Simulation summary

RbScCr<sub>4</sub>Te<sub>8</sub> (C2/m) by r2SCAN meta-GGA → heat of formation -0.73 eV atom⁻¹
La2PoI4 (C2/m) by r2SCAN meta-GGA → volume per atom 39.8 Å³ per atom
RbPO<sub>3</sub> (Cmc2<sub>1</sub>) by DFT (PBE) → volume per atom 18.8 Å³ per atom [observed: RbPO3 (P21/c): volume = 16.50 Å³/atom (diffraction)]
SrTa<sub>2</sub>O<sub>6</sub> (Cmcm) by r2SCAN meta-GGA → crystal density 7.05 g/cm³, energy relative to competing phases 82 meV per atom, cohesive energy (E<sub>coh</sub>) 7.08 eV atom⁻¹
PaUTi (P6<sub>3</sub>/mmc) by r2SCAN meta-GGA → maximum local magnetic moment 1.30 μ_B, volume magnetization μ<sub>0M</sub> 0.00 T, spin polarization ratio at the Fermi energy (absolute value) 0.0 %, magnetic energy difference ΔE = E<sub>other</sub> − E<sub>FM</sub> (lowest-energy other order) -73 meV per magnetic atom
Li<sub>2</sub>IrP (P6<sub>3</sub>/mmc) by r2SCAN meta-GGA → heat of formation -0.60 eV atom⁻¹
(H3O)UO2(PO4) (Pc) by r²SCAN+rVV10 → magnetic moment 0.00 μ_B/atom
MgInGaO<sub>4</sub> (R3m) by r2SCAN meta-GGA → shear modulus G 67 GPa, elastic modulus (E) 177 GPa
ordered Mg<sub>0.5</sub>Hg<sub>0.5</sub>Te (I-42d) by r²SCAN+rVV10 → magnetic moment 0.00 μ_B/atom
CsCa2Cl5 (I4/mcm) by r²SCAN+rVV10 → heat of formation -2.69 eV atom⁻¹
BaIr<sub>2</sub>P<sub>2</sub> (P4/nmm) by r2SCAN meta-GGA → crystal density 9.68 g/cm³, cohesive energy (E<sub>coh</sub>) 5.39 eV atom⁻¹, density of states at the Fermi level 0.54 per eV per atom
HoNiBC (P4/nmm) by DFT (PBE) → shear modulus G 90.8 GPa, elastic modulus (E) 230 GPa